Calculated properties

## tetragonal ScZrRuGa(110) slab in P4mm, film thickness 9.2 Å
rev-vdW-DF2 results
remark: doubtful: it includes the strain energy of another functional's geometry
γ_surf: 1.84 J m-2

## trigonal YPdZn in P31m, hafnium at the yttrium position (Hf(Y)), on 1 of 9 sublattice sites
r²SCAN results
electronic DOS in a window of about ±0.4 eV centered on the Fermi energy: 0.635 states/eV per atom

## tetragonal ScZrS(100) slab in P4/nmm, film thickness 9.0 Å
PBEsol results
theoretical electronic band gap: 0.00 eV

## monoclinic InAlGa3P3As2 in Cm
HSE06 results
ρ_calc: 4.410 g cm⁻³
mean nearest-neighbour distance: 2.397 Å
lattice parameter a: 20.69 Å
unit-cell parameter b: 3.979 Å
length of lattice vector c: 5.646 Å
conventional-cell β: 105.8 °

## triclinic Al5SiAs2Sb4 in P1, close dopant pair
HSE06 results
remark: doubtful: it includes the strain energy of another functional's geometry
binding energy E_b of the defect pair (negative for attraction): 0.053 eV

## orthorhombic rubidium difluoroiodate in Pca21
PBEsol results
formation enthalpy: -1.57 eV per atom
measured: formation enthalpy = -875.3 kJ/mol (298 K, solution calorimetry)

## trigonal Ba3ScSn2O9 in P-3m1, carbon at the oxygen position (C(O)) (next to 2 Sn), on 1 of 18 sublattice sites
HSE06 results
substitution energy E_sub: 6.20 eV

## orthorhombic ScMoB2 in Amm2, neutral boron vacancy (V(B)) (8-fold site), calculated in a cell of 28 atoms
HSE06 results
electronic DOS in a window of about ±0.4 eV centered on the Fermi energy: 0.341 states/eV per atom

## thortveitite (scandium disilicate) in C2/m, selenium at the silicon position (Se(Si)), on 1 of 8 sublattice sites
r²SCAN results
theoretical widest band gap in the vicinity of the Fermi level: 3.610 eV
theoretical occupied-unoccupied gap: 3.610 eV

## orthorhombic Hg3STe2(100) slab in Imm2, film thickness 11.2 Å
optPBE-vdW results
EA: 4.98 eV

## tetragonal AgCuZn2 in I-4m2, neutral copper-on-silver antisite (Cu(Ag)), 36-atom supercell, elemental reference states
HSE06 results
remark: doubtful: it includes the strain energy of another functional's geometry
formation enthalpy: -0.24 eV

## cubic IrPTe in P213
PBEsol results
bulk modulus K: 175 GPa

## monoclinic Mo2S3Te in C2/m, neutral molybdenum-on-tellurium antisite (Mo(Te)), 24-atom supercell, elemental reference states
r²SCAN results
remark: doubtful: it includes the strain energy of another functional's geometry
formation enthalpy: 3.89 eV

## orthorhombic Ga3Al2P5 in Imm2
PBEsol+D3(BJ) results
formation enthalpy: -0.41 eV per atom

## tetragonal V2MoFe in P4/mmm, neutral molybdenum vacancy (Vac(Mo)), 32-atom supercell, elemental reference states
PBEsol results
formation enthalpy: 2.50 eV

## stannite copper zinc germanium sulfide, nickel at the zinc position (Ni(Zn)), on 1 of 4 sublattice sites
r2SCAN+rVV10 results
remark: doubtful: the moment doesn't fit the electron count, so bands are partly filled on this k-mesh
total magnetic moment per cell: 1.333 Bohr magnetons
largest local spin magnetic moment μ_spin: 0.963 Bohr magnetons